compound  space group  case  functional  remark  result  lab value
MnPtNi4  Cmmm  -  HSE06  -  theoretical band-gap energy 0.00 eV  -
SnCa<sub>4</sub>GeTe<sub>6</sub>  No. 12  -  PBEsol  -  theoretical lowest direct band-gap energy E<sub>dir</sub> 1.158 eV  -
NiCo<sub>2</sub>W  No. 123  -  MS1  doubtful: the average over energy may be far from the value at the Fermi level itself, and can even change the other way  electronic DOS in a window of about ±0.2 eV centered on the Fermi energy 0.620 states/eV per atom  -
Li3WO3H3  R3  -  PBEsol  -  volumetric mass density 4.282 g cm⁻³; average nearest-neighbour interatomic distance 1.882 angstrom; unit cell dimension a 5.151 angstrom; length of lattice vector c 12.94 angstrom; ⟨d<sub>NN</sub>⟩ (W site, 6-fold coordination) 1.832 angstrom  -
B8 AlAs  -  [0001] axis strained uniaxially by +2%  r2SCAN  -  theoretical band-gap energy 0.00 eV  unstrained AlAs (F-43m): band gap = 2.16 eV (298 K)
AlPt<sub>2</sub>Cr  No. 123  -  PET-OMat-S (machine-learned potential)  -  mean atomic volume 14.8 Å^3/atom  -
RuScNa<sub>2</sub>O<sub>6</sub>  No. 225  -  PBEsol  -  frequency of the lowest Γ-point optical mode (negative values denote imaginary frequencies) -120.2 1/cm  -
orthorhombic BaSiO<sub>3</sub>  -  P = 6 GPa  r2SCAN  -  unit cell dimension a 4.515 angstrom; b-axis length 5.525 angstrom; length of lattice vector c 11.80 angstrom; volumetric mass density 4.816 g cm⁻³; average nearest-neighbour interatomic distance 1.800 angstrom; shortest bond length from Ba to its first coordination sphere 2.562 angstrom  BaSiO3 (P212121): a = 4.585, b = 5.619, c = 12.45 Å (powder XRD, on the paper's own axes); BaSiO3 (P212121) at ambient pressure: density = 4.4 g/cm³ (given as specific gravity)
PuSb  P4/mmm  -  HSE06  doubtful: it relaxed to a cell whose proportions differ from the given one's by over 8%  mean atomic volume 27.7 Å^3/atom  PuSb (Fm-3m): volume = 30.39 Å³/atom (diffraction)
RbLuO<sub>2</sub>  No. 166  cell parameters taken from LuAuO<sub>2</sub>  PBEsol  -  electronic DOS in a window of about ±0.2 eV centered on the Fermi energy 0.234 states/eV per atom; mean Fermi speed 1.508 10⁵ m/s  -
Zr2CoRuSi2  C2/m  -  PET-OMat-S (machine-learned potential)  -  mean atomic volume 15.6 Å^3/atom  -
Al<sub>2</sub>YInN<sub>4</sub>  No. 156  under biaxial strain of +3% in the (0001) plane  evGW@r2SCAN  -  theoretical lowest direct band-gap energy E<sub>dir</sub> 2.619 eV  -
Y<sub>3</sub>C  No. 166  -  r2SCAN  -  unit cell dimension a 3.600 angstrom; length of lattice vector c 27.55 angstrom; volumetric mass density 4.489 g cm⁻³; average nearest-neighbour interatomic distance 2.759 angstrom; shortest bond length from Y to its first coordination sphere 2.479 angstrom; longest Y–X distance (X = first-shell neighbor) 3.851 angstrom  -
Al<sub>3</sub>CoTa<sub>2</sub>  No. 166  -  r2SCAN  -  unit cell dimension a 5.063 angstrom; length of lattice vector c 11.78 angstrom; volumetric mass density 9.561 g cm⁻³; average nearest-neighbour interatomic distance 2.591 angstrom  -
GaAl4N2As3  I-4m2  at 12 GPa  HSE06  -  theoretical lowest direct band-gap energy E<sub>dir</sub> 0.165 eV  -
alpha-AuTi  -  under biaxial strain of -2% in the (001) plane  BEEF-vdW  -  mean atomic volume 17.2 Å^3/atom  unstrained AuTi (Pm-3m): volume = 17.23 Å³/atom (diffraction)
InCoTiTa  No. 99  cell parameters taken from HfTiCoIn  PBEsol  -  average nearest-neighbour interatomic distance 2.696 angstrom; ⟨d<sub>NN</sub>⟩ (Ta site, 13-fold coordination) 2.915 angstrom  -
AlGa<sub>3</sub>Zn<sub>2</sub>O<sub>8</sub>  No. 166  -  HSE06@PBE  -  theoretical band-gap energy 4.66 eV  -
FeTaAs  No. 189  -  PBEsol  -  net spin moment 0.16 μB/atom  -
GeC  No. 187  -  PBEsol  -  formation energy 1.52 eV atom⁻¹  -
PtNiO<sub>4</sub>  No. 164  [0001] axis strained uniaxially by -3%  r2SCAN+rVV10  -  effective mass of electrons 1.18 m_e  -
C<sub>2</sub>H<sub>3</sub>P  No. 36  cell parameters taken from C<sub>2</sub>H<sub>3</sub>As  rVV10  -  effective mass of electrons 1.39 m_e  -
Ir<sub>2</sub>RhSc<sub>3</sub>Ge<sub>3</sub>  No. 38  -  r2SCAN  -  formation energy -1.06 eV atom⁻¹  -
Zn<sub>5</sub>CoFe<sub>4</sub>  No. 123  -  PBEsol+SOC  -  net spin moment 1.00 μB/atom  -
Ca2VO4  I-42d  no spin  PBEsol  -  R(589 nm) 10.68 %; real refractive index (589 nm) 1.969; extinction coefficient κ (λ = 589 nm) 0.053; real refractive index (193 nm) 2.075; extinction coefficient κ (λ = 193 nm) 1.095  -
V4Fe4Co  I4/mmm  -  r2SCAN  doubtful  theoretical band-gap energy 0.00 eV  -
Ag4AlGa  Pmc21  -  r2SCAN  -  electronic DOS in a window of about ±0.4 eV centered on the Fermi energy 0.223 states/eV per atom  -
MgPt2Ni  P4/mmm  no spin  PBEsol  -  mean atomic volume 13.9 Å^3/atom  -
Al<sub>3</sub>NiCo<sub>4</sub>  No. 99  -  r2SCAN  -  net spin moment 0.74 μB/atom  -
Mn3FeCo2  P4/mmm  -  PBEsol  -  mean atomic volume 10.9 Å^3/atom  -
ZrS<sub>3</sub>  No. 11  -  SCAN0  -  theoretical lowest direct band-gap energy E<sub>dir</sub> 2.993 eV  smallest direct gap = 2.57 eV (ZrSe3 type, single crystal, E perpendicular to b, optical absorption)
Au<sub>5</sub>Ti<sub>3</sub>  No. 123  +0.75% [001]/[100] shear strain  r2SCAN  -  average nearest-neighbour interatomic distance 2.798 angstrom; shortest bond length from Ti to its first coordination sphere 2.792 angstrom; longest Ti–X distance (X = first-shell neighbor) 2.953 angstrom  -